## HfSn3O8 in Cmmm, orthorhombic, -1% isotropic strain within the (001) plane
PBE results
remark: without LO-TO splitting
highest-frequency Γ mode without LO–TO splitting: 746 1/cm

## Ge2ZrNbO6 in Pmm2, orthorhombic
r2SCAN results
density of states within about 0.2 eV of the Fermi energy: 0.219 states/eV per atom

## Hf2Co3Al in P63/mmc, hexagonal
PBE results
cell volume per atom: 14.2 Å³/atom

## CrNbN2 in P4/mmm, tetragonal, under uniaxial strain of +1.6% in the [001] direction
PBEsol results
cell volume per atom: 9.8 Å³/atom

## Ni3Au3Sn2 in Pm, monoclinic
PET-OMat-S (machine-learned potential) results
cell volume per atom: 16.2 Å³/atom

## GaBi in P4/nmm, tetragonal
PBEsol results
cell volume per atom: 25.7 Å³/atom

## TiV2NbO8 in Cmm2, orthorhombic, strained +4.5% in shear between [001] and [100]
PBE results
density of states within about 0.4 eV of the Fermi energy: 0.370 states/eV per atom
spin polarization around the Fermi energy: 93.56 %
maximum local spin moment: 1.419 Bohr magnetons
energy difference ΔE with respect to the unstrained lattice: 6.850 meV per atom
shear stress τ: 4.471 GPa

## NbW2MoO8 in Cmmm, orthorhombic
r2SCAN results
density of states within about 0.4 eV of the Fermi energy: 0.389 states/eV per atom

## 4H-ZnS in P63mc, hexagonal, +3.6% isotropic strain within the (0001) plane
Stillinger-Weber (force field) results
energy difference ΔE with respect to the unstrained lattice: 15.65 meV per atom
avg. in-plane stress (+ = tension): 3.878 GPa

## ordered CuCl0.25I0.75 in Cm, monoclinic, P = 0.5 GPa
HSE06+D3(BJ) results
computed band gap: 2.31 eV

## Au2ZnSnTe4 in I-42m, tetragonal, strained +1.12% in shear between [110] and [001]
PBEsol results
N(EF): 0.205 states/eV per atom
energy difference ΔE with respect to the unstrained lattice: 0.262 meV per atom
shear stress τ: 0.247 GPa

## Ni2CoInBi in P3m1, trigonal
SevenNet-0 (machine-learned potential) results
remark: doubtful: it relaxed to a cell whose proportions differ from the given one's by over 8%
elastic tensor component C44: 15.97 GPa
νH: 0.395
polycrystalline longitudinal elastic wave velocity vl: 3.305 km s⁻¹
S-wave velocity of the polycrystalline material: 1.375 km s⁻¹
Debye temperature from elastic wave velocities: 175.2 K

## Sn3SeO6 in P-1, triclinic, -1.6% isotropic strain within the (001) plane
LDA results
remark: doubtful
mh* (harmonic average over directions): 1.807 m0

## ReSSe in P-1, triclinic, +1% isotropic strain within the (001) plane
HSE06@PBE results
computed direct gap Eg,dir: 1.617 eV
lab value: unstrained ReSSe (alloy, P-1): optical gap 1.39 eV (exciton peak in optical absorption)

## NbWMo2Te8 in P-6m2, hexagonal
LDA results
density of states within about 0.4 eV of the Fermi energy: 0.280 states/eV per atom

## TiCoPt3Si10 in R3m, rhombohedral
PET-OMat-S (machine-learned potential) results
B0: 131 GPa

## MgEu in Pm-3m, -3% uniaxial strain along [001]
PET-OMat-S (machine-learned potential) results
cell volume per atom: 31.8 Å³/atom

## Pb3CdSn2S6 in Cmmm, orthorhombic, -0.75% isotropic strain within the (100) plane
r2SCAN results
remark: doubtful: the average over energy may be far from the value at the Fermi level itself, and can even change the other way
density of states within about 0.4 eV of the Fermi energy: 0.027 states/eV per atom

## PtAgCu2 in C2/m, monoclinic
LAK results
density of states within about 0.2 eV of the Fermi energy: 0.325 states/eV per atom
⟨vF⟩: 7.912 10⁵ m/s

## SrGa2 in P6/mmm, hexagonal
PBEsol results
formation enthalpy: -0.52 eV/atom

## InGaSSe in P-6m2, hexagonal
HSEsol results
computed direct gap Eg,dir: 1.105 eV

## WVO4 in Cmmm, orthorhombic
PBE results
cell volume per atom: 10.9 Å³/atom

## Al3AsSb2 in I-4m2, tetragonal
rSCAN results
mh* (harmonic average over directions): 0.211 m0

## MgSiN2 in P3m1, at 12 GPa
PBEsol results
static dielectric constant: 8.7
lab value: MgSiN2 (Pna21) at ambient pressure: static permittivity 10 (powder)